{"formula": "MnNi6Al", "sg": "P4/mmm", "xc": "revPBE", "net magnetization [μB per atom]": 0.67, "measured": "MnNi6Al (alloy, Pm-3m): saturation moment per atom 0.4662 μB (vibrating sample magnetometer down to 4.2 K)"}
{"formula": "MoVS4", "sg": "P-3m1", "case": "+1% uniaxial strain along [1-100]", "xc": "PBE+D3(BJ)", "net magnetization [μB per atom]": 0.13}
{"formula": "CMn₂Zr₄", "sg": "Fd-3m", "xc": "PBE", "net magnetization [μB per atom]": 0.46}
{"formula": "Ag₂Cu₂O₆Te", "sg": "C2/m", "xc": "r2SCAN", "net magnetization [μB per atom]": 0.00}
{"formula": "CCrNW", "sg": "I-4m2", "case": "at 4 GPa", "xc": "PBE", "net magnetization [μB per atom]": 0.51}
{"formula": "Cs2TlNiF6", "sg": "Fm-3m", "xc": "r2SCAN", "net magnetization [μB per atom]": 0.10}
{"formula": "CoO₆Pr₂Ti", "sg": "Fm-3m", "xc": "HSE06", "remark": "doubtful: the run may have ended in a false, metastable or unconverged electronic or spin state", "net magnetization [μB per atom]": 0.50}
{"formula": "CoFe₆Mn", "sg": "I4/mmm", "xc": "r2SCAN+rVV10", "net magnetization [μB per atom]": 2.61}
{"formula": "Fe₂MnNi₂Pt₃", "sg": "Pmm2", "xc": "SCAN", "remark": "not the ground state", "net magnetization [μB per atom]": 1.66}
{"formula": "Ni₂Pt", "sg": "I4/mmm", "xc": "r2SCAN", "net magnetization [μB per atom]": 0.59}
{"formula": "cubic O₃SrV", "xc": "PBE", "remark": "doubtful", "net magnetization [μB per atom]": 0.06}
{"formula": "Fe2RuNi2", "sg": "I4mm", "case": "on the lattice of Fe2CoNi2", "xc": "PBEsol", "remark": "doubtful", "net magnetization [μB per atom]": 0.97}